Simulation summary

Q: What does PBEsol give for N3 Nb1 Ta2 (R32) (+2.4% (0001) biaxial strain)?
A: The volume per atom is 11.1 A^3/atom.

Q: What does PBE give for AuCu3-type ScIn3 (Pm-3m)?
A: The DOS near EF (about ±0.4 eV) is 0.488 states/eV per atom.

Q: What does PBEsol give for GeC (R-3m) (+2.4% biaxial strain in the (0001) plane)?
A: The arithmetic mean of the Voigt and Reuss shear moduli is 124.8 GPa, the Hill-averaged Young's modulus is 285.3 GPa, the elastic constant C11 is 320.1 GPa, the elastic constant C12 is 38.55 GPa and the elastic constant C13 is 24.91 GPa.

Task: estimate the PBEsol result for zinc-blende InP (F-43m) (-0.5% uniaxial strain along [111]).
Answer: lowest zone-center optical phonon frequency (negative if imaginary) 296.8 1/cm, lattice thermal conductivity (κxx + κyy + κzz)/3 at 300 K 62.36 W m⁻¹ K⁻¹, 300 K lattice thermal conductivity (LTC) transverse to the c axis 62.72 W m⁻¹ K⁻¹, c-axis κ_lat at 300 K 61.62 W m⁻¹ K⁻¹ and orientation-averaged phonon thermal conductivity at 300 K for isotopically pure material 63.01 W m⁻¹ K⁻¹
Experimentally, InP (F-43m) has a thermal conductivity of 0.68 W/(cm K) (300 K, n-type). Experimentally, unstrained InP (cubic, F-43m) has a thermal conductivity of 68 W/(m K) (300 K) and a thermal conductivity of 70 W/(m K).

Q: What does r²SCAN give for Al2 As2 In1 P1 (I-4m2) (remark: doubtful)?
A: The me* is 0.16 m₀.

Task: estimate the PBE result for cubic Li3Sb.
Answer: calculated minimum direct band gap 2.309 eV
In the lab, Li3Sb (Fm-3m) shows a smallest direct gap of 3.1 eV (film, optical).

Q: What does PET-OMAD-S (machine-learned potential) give for rock-salt SnSb?
A: The volume per atom is 28.1 A^3/atom.
Experimentally, it has a volume of 28.79 Å³/atom (diffraction).

Task: estimate the PBEsol result for Al1 Cu1 Ti2 (P4/mmm).
Answer: heat of formation -0.26 eV/atom

Q: What does PBE give for WC-type MoN (P-6m2)?
A: The volume per atom is 10.2 A^3/atom.
As measured, MoN (P63mc) has a volume of 10.01 Å³/atom (diffraction).

Q: What does PET-OMAD-S (machine-learned potential) give for K1 O2 Sc1 (R-3m)?
A: The volume per atom is 13.4 A^3/atom.

Task: estimate the r²SCAN result for Ag1 Al1 Cu1 (F-43m).
Answer: lowest zone-center optical phonon frequency (negative if imaginary) 168.7 1/cm, electron-phonon coupling parameter 0.517 and electron mean free path λ (300 K) 11.80 nm

Task: estimate the rev-vdW-DF2 result for C1 Si1 (P-6m2) (-0.5% (0001) biaxial strain).
Answer: strain perpendicular to the (0001) plane 0.154 %

Task: estimate the PBEsol result for half-Heusler ScNiBi (F-43m).
Answer: lowest zone-center optical phonon frequency (negative if imaginary) 180.7 1/cm, lattice thermal conductivity (κxx + κyy + κzz)/3 at 300 K 11.35 W m⁻¹ K⁻¹ and orientation-averaged phonon thermal conductivity at 300 K for isotopically pure material 11.46 W m⁻¹ K⁻¹

Task: estimate the PBEsol result for ZrGa2Al (Fm-3m).
Answer: density ρ 6.081 g/cm3, mean distance to the closest neighbouring atom 2.838 Å, lattice constant a 6.553 Å and mean distance d_avg of the 8 nearest atoms from the Ga site 2.838 Å

Q: What does PBEsol give for Hf1 N2 Ti1 (P-6m2)?
A: The lattice constant a is 3.030 Å, the lattice constant c is 5.229 Å, the density ρ is 10.16 g/cm3 and the mean distance to the closest neighbouring atom is 2.168 Å.

Task: estimate the PBEsol result for delafossite CuGaO2 (R-3m) (external pressure of 10 GPa).
Answer: volumetric change -5.468 %

Q: What does PBEsol give for HfSiC2 (P-4m2)?
A: The heat of formation is 0.02 eV/atom.

Task: estimate the optB88-vdW result for Al1 La1 Si1 (P-6m2) (in the SrAlSi lattice).
Answer: ⟨vF⟩ 4.109 10⁵ m/s

Task: estimate the GW (G₀W₀@PBE) result for Fe1 Nb1 Sb1 (F-43m).
Answer: calculated minimum direct band gap 1.078 eV

Task: estimate the r²SCAN result for BeCu2S2 (I4/mmm).
Answer: density ρ 4.600 g/cm3, mean distance to the closest neighbouring atom 2.478 Å, lattice constant a 3.395 Å, lattice constant c 12.54 Å and mean distance d_avg of the 8 nearest atoms from the Be site 2.801 Å

Q: What does LDA give for Ga1 H1 Sn1 Sr1 (P3m1)?
A: The volume per atom is 20.6 A^3/atom.
As measured, it has a volume of 22.59 Å³/atom (diffraction).

Task: estimate the PET-OMat-S (machine-learned potential) result for Al1 Ni1 Ru2 (F-43m) (remark: doubtful: the cell is unstable against strain in DFT).
Answer: elastic constant C11 128.8 GPa, elastic constant C12 246.8 GPa and elastic constant C44 87.30 GPa

Task: estimate the LDA result for graphite (C) (P63/mmc) (-1.2% (0001) biaxial strain).
Answer: ΔE vs. the undeformed cell 10.32 meV atom⁻¹ and direction-averaged in-plane stress σip (positive for tension) -16.62 GPa

Task: estimate the MACE-MPA-0 (machine-learned potential) result for NbTiN2 (P-6m2).
Answer: volume per atom 10.2 A^3/atom